{"formula": "Sc₅Ge₃", "sg": "P6₃/mcm, hexagonal", "xc": "DFT-r2SCAN", "cell volume per atom [A^3/atom]": 20.1}
{"formula": "CdNiTc₂O₆", "sg": "R3, rhombohedral", "xc": "r2SCAN+U", "cell volume per atom [A^3/atom]": 11.1}
{"formula": "TiO₂", "sg": "P3̄1m, trigonal", "case": "spin polarization neglected", "experimental value": "TiO2 (P42/mnm): volume = 10.39 Å³/atom (300 K, diffraction)", "xc": "r2SCAN+U", "cell volume per atom [A^3/atom]": 10.2}
{"formula": "NaSnN", "sg": "P63mc", "experimental value": "volume = 17.44 Å³/atom (220 K, diffraction)", "xc": "vdW-DF-cx", "cell volume per atom [A^3/atom]": 17.5}
{"formula": "NaMnF₄", "sg": "P2₁/c, monoclinic", "experimental value": "volume = 12.78 Å³/atom (diffraction)", "xc": "DFT-PBE", "cell volume per atom [A^3/atom]": 13.6}
{"formula": "LiLaSiS₄", "sg": "I4̄, tetragonal", "xc": "DFT-r2SCAN", "cell volume per atom [A^3/atom]": 22.0}
{"formula": "RbNi4Si2", "sg": "R-3m", "case": "no spin", "xc": "DFT-r2SCAN", "cell volume per atom [A^3/atom]": 16.7}
{"formula": "Sc₂Mn₃Ir", "sg": "P6₃/mmc, hexagonal", "xc": "DFT-r2SCAN", "cell volume per atom [A^3/atom]": 16.4}
{"formula": "K₂AgCuF₆", "sg": "P2₁/c, monoclinic", "xc": "r2SCAN+rVV10", "cell volume per atom [A^3/atom]": 14.3}
{"formula": "Eu₂PBr", "sg": "R3̄m, rhombohedral", "experimental value": "volume = 30.39 Å³/atom (diffraction)", "xc": "DFT-r2SCAN", "cell volume per atom [A^3/atom]": 29.1}
{"formula": "K₂CuCrF₆", "sg": "Fm3̄m, cubic", "xc": "DFT-r2SCAN", "cell volume per atom [A^3/atom]": 13.6}
{"formula": "Ba₃GaS₄Cl", "sg": "Pnma, orthorhombic", "experimental value": "volume = 27.44 Å³/atom (153 K, diffraction)", "xc": "r2SCAN+rVV10", "cell volume per atom [A^3/atom]": 27.4}